crystal; space group; theory; ΔEf [eV/atom]; measured
antimony arsenide (SbAs); R3m; DFT-PBE; -0.01; -
C14 ScOs2; -; LAK; -0.46; -
B2 zirconium cobalt; Pm-3m; BEEF-vdW; -0.31; formation enthalpy = -71.6 kJ/mol (298 K, direct synthesis calorimetry)
manganese(II) bromide (MnBr2); P-3m1; r²SCAN+rVV10; -1.22; formation enthalpy = -91 kcal/mol, or -1.32 eV/atom (298 K)
wolframite-type MgMoO4; P2/c; DFT-PBEsol; -2.34; MgMoO4 (C2/m): formation enthalpy = -1400.8 kJ/mol (298 K)
α-cadmium sulfate; -; DFT-PBE; -1.34; formation enthalpy = -933.4 kJ/mol (single crystal, 298 K)
Cd2Re2O7; Fd-3m; PBE+D3; -1.36; -
Mn3Sn; P63/mmc; r²SCAN+rVV10, corrected for spin-orbit coupling; -0.06; -